{"formula": "defect chalcopyrite ZnGa₂Se₄", "xc": "PET-OMAD-S+D3(BJ) (machine-learned potential)", "atomic volume [Å³ per atom]": 22.5}
{"formula": "sellaite (MgF₂)", "case": "(001)-plane biaxial strain: -0.5%", "xc": "DFT-LDA", "atomic volume [Å³ per atom]": 10.6, "experiment": "unstrained MgF2 (P42/mnm): volume = 10.87 Å³/atom (diffraction)"}
{"formula": "InGaO3", "sg": "C2/m", "case": "at 16 GPa", "xc": "DFT (PBEsol)", "atomic volume [Å³ per atom]": 10.5, "experiment": "InGaO3 (P63/mmc) at ambient pressure: volume = 11.42 Å³/atom (diffraction)"}
{"formula": "WVS2Te2", "sg": "P3m1", "xc": "PBE+D3(BJ)", "atomic volume [Å³ per atom]": 20.1}
{"formula": "ordered KTa₀.₅Nb₀.₅O₃", "sg": "R3m, no. 160", "xc": "rev-vdW-DF2", "atomic volume [Å³ per atom]": 13.1}
{"formula": "W₂MoO₉", "sg": "P4/mmm, no. 123", "case": "P = 8 GPa", "xc": "DFT-LDA", "atomic volume [Å³ per atom]": 13.1}
{"formula": "Au₂TiMoO₆", "sg": "P4/mmm, no. 123", "xc": "DFT (r2SCAN)", "atomic volume [Å³ per atom]": 11.8}
{"formula": "BiSbTe₃", "sg": "Cc, no. 9", "case": "P = 1 GPa", "xc": "DFT (PBE)", "atomic volume [Å³ per atom]": 33.9}
{"formula": "Ho₄CoCd", "sg": "F4̄3m, no. 216", "xc": "DFT (PBE)", "atomic volume [Å³ per atom]": 24.9}
{"formula": "CaPbO₃", "sg": "Pm3̄m, no. 221", "xc": "MACE-MPA-0 (machine-learned potential)", "atomic volume [Å³ per atom]": 15.2}
{"formula": "Ba₂CrVO₆", "sg": "Fm3̄m, no. 225", "xc": "PBE+U", "atomic volume [Å³ per atom]": 12.7}
{"formula": "RbGeBr₂I", "sg": "P4/mmm, no. 123", "xc": "PET-OMAD-S (machine-learned potential)", "atomic volume [Å³ per atom]": 34.5}
{"formula": "Cd3In2SiO8", "sg": "Cm", "case": "-1% biaxial strain in the (100) plane", "xc": "DFT (PBE)", "atomic volume [Å³ per atom]": 13.6}
{"formula": "NaLiFe2F6", "sg": "Amm2", "case": "-0.5% uniaxial strain along [100]", "xc": "SevenNet-l3i5 (machine-learned potential)", "remark": "doubtful: it relaxed to a cell whose proportions differ from the given one's by over 8%", "atomic volume [Å³ per atom]": 11.9}
{"formula": "cubic LaCoO3", "sg": "Pm-3m", "xc": "PET-OMat-S (machine-learned potential)", "atomic volume [Å³ per atom]": 11.3, "experiment": "volume = 11.15 Å³/atom (diffraction)"}
{"formula": "soda niter (NaNO₃)", "case": "(112̄0)-plane biaxial strain: -1.5%", "xc": "DFT (PBE)", "atomic volume [Å³ per atom]": 12.8, "experiment": "unstrained NaNO3 (R-3c): volume = 12.48 Å³/atom (293 K, diffraction)"}
{"formula": "barium monoferrite (BaFe₂S₄)", "case": "(001)-plane biaxial strain: +2.4%", "xc": "DFT (PBE)", "atomic volume [Å³ per atom]": 23.4}
{"formula": "Ge2SSe", "sg": "P4/mmm", "xc": "PET-OMAD-S (machine-learned potential)", "atomic volume [Å³ per atom]": 20.3}
{"formula": "PbCaHf2O6", "sg": "Pmm2", "case": "at 6 GPa", "xc": "DFT (PBEsol)", "atomic volume [Å³ per atom]": 13.3}
{"formula": "ordered In₀.₅Ga₀.₅AlSe₃", "sg": "R3, no. 146", "xc": "WC", "atomic volume [Å³ per atom]": 22.3}
{"formula": "ordered Hf₀.₅Zr₀.₅WP₂", "sg": "Pmm2, no. 25", "xc": "DFT (r2SCAN)", "atomic volume [Å³ per atom]": 16.2}
{"formula": "RbAgO", "sg": "I4/mmm, no. 139", "case": "(100)-plane biaxial strain: -0.5%", "xc": "PET-OMat-S (machine-learned potential)", "atomic volume [Å³ per atom]": 25.4, "experiment": "unstrained RbAgO (I4/mmm): volume = 23.74 Å³/atom (diffraction)"}
{"formula": "hexagonal diamond Si", "xc": "DFT (PBEsol)", "atomic volume [Å³ per atom]": 20.0, "experiment": "Si (Fd-3m): volume = 20.02 Å³/atom (298 K, diffraction)"}
{"formula": "Ni₂PdIn₃", "sg": "Cmmm, no. 65", "case": "(001)-plane biaxial strain: +3%", "xc": "DFT (r2SCAN)", "atomic volume [Å³ per atom]": 18.9}
{"formula": "ordered Ge₀.₂₅Si₀.₇₅", "sg": "R3m, no. 160", "xc": "Tersoff (force field)", "atomic volume [Å³ per atom]": 20.6}
{"formula": "PbSnSTe", "sg": "Cm", "xc": "MACE-MPA-0 (machine-learned potential)", "atomic volume [Å³ per atom]": 30.6}
{"formula": "ordered K₀.₅Li₀.₅TaO₃", "sg": "R32, no. 155", "case": "P = 4.5 GPa", "xc": "DFT (PBEsol)", "atomic volume [Å³ per atom]": 11.6}
{"formula": "ordered Sn₀.₅Ge₀.₅S₀.₂₅Se₀.₇₅", "sg": "Pm, no. 6", "xc": "r2SCAN+rVV10", "atomic volume [Å³ per atom]": 24.8}
{"formula": "Mo₂AgTe₄", "sg": "Fd3̄m, no. 227", "xc": "PET-OMat-S (machine-learned potential)", "atomic volume [Å³ per atom]": 28.7}
{"formula": "Pt₂ZnSn", "sg": "F4̄3m, no. 216", "case": "P = 12 GPa", "xc": "PET-OMAD-S (machine-learned potential)", "atomic volume [Å³ per atom]": 15.2}
{"formula": "double perovskite Ba₂InNbO₆", "xc": "rev-vdW-DF2", "atomic volume [Å³ per atom]": 14.7}
{"formula": "Pb₂ZrNbO₆", "sg": "P4/mmm, no. 123", "xc": "DFT (PBEsol)", "atomic volume [Å³ per atom]": 13.7}